DFT results

Mn3Co2NiPb6 (space group Cmmm, orthorhombic)
functional: r²SCAN
remark: doubtful
cell volume per atom: 21 Å³/atom

VCuO4 (space group Imma, orthorhombic), +1% strain applied along the [001] axis
functional: DFT-LDA
cell volume per atom: 10 Å³/atom

Zr2Hf3N5 (space group I4/mmm, tetragonal)
functional: PET-OMat-S (machine-learned potential)
enthalpy of formation: -1.8 eV atom⁻¹

lanthanum manganese oxide (space group R-3c, rhombohedral), FM spin arrangement
functional: PBE+U
total magnetic moment per atom: 0.8 μB per atom

TaNb3Sb4 (space group Pmm2, orthorhombic)
functional: PET-OMAD-S (machine-learned potential)
isotropic shear modulus μ (Hill approximation): 63.49 GPa
polycrystalline Young's modulus (Hill): 164.9 GPa
Poisson's ratio (Voigt–Reuss–Hill average): 0.298
polycrystalline P-wave velocity: 4.829 km/s
transverse sound velocity v_t of the polycrystalline aggregate: 2.589 km/s
θ_D from the mean sound velocity: 313.3 K

GeSiO4 (space group C2, monoclinic), +1% biaxial strain parallel to (010)
functional: GGA-PBE
calculated band-gap energy: 3.8 eV

monoclinic lithium zirconium oxide (space group C2/c, monoclinic), ε_biax = +1% in the (001) plane, all other strains zero
functional: GGA-PBEsol
calculated lowest direct bandgap: 3.845 eV
measured: unstrained Li2ZrO3 (C2/c): smallest direct gap = 5.5 eV (powder, UV-vis diffuse reflectance)

Zn3PBi (space group Pmm2, orthorhombic), +0.8% biaxial strain parallel to (001)
functional: GGA-PBE
density of states N(E) averaged over approximately E_F ± 0.2 eV: 0.245 states/eV per atom
energy relative to the unstrained structure: 0.372 meV atom⁻¹
average in-plane normal stress (+ tensile, − compressive): 0.411 GPa

Cu2InGaO4 (space group C2/m), at 7.5 GPa
functional: mBJ
electron effective mass: 0.57 mₑ

In6Te3Se2S, freestanding sheet
functional: PBE+D3(BJ)
a-axis lattice constant: 4.212 Å
cell parameter along the b axis: 11.64 Å
average distance from each atom to its closest neighbor: 2.724 Å
vertical height h between the lowest and highest atoms: 12.84 Å

CSi3O8 (space group Cmmm, orthorhombic)
functional: MACE-MPA-0 (machine-learned potential)
remark: without LO-TO splitting
top zone-centre optical mode: 937 1/cm

Nb2FeB2 (space group Pmc2_1, orthorhombic)
functional: GGA-PBE
total magnetic moment per atom: 0.0 μB per atom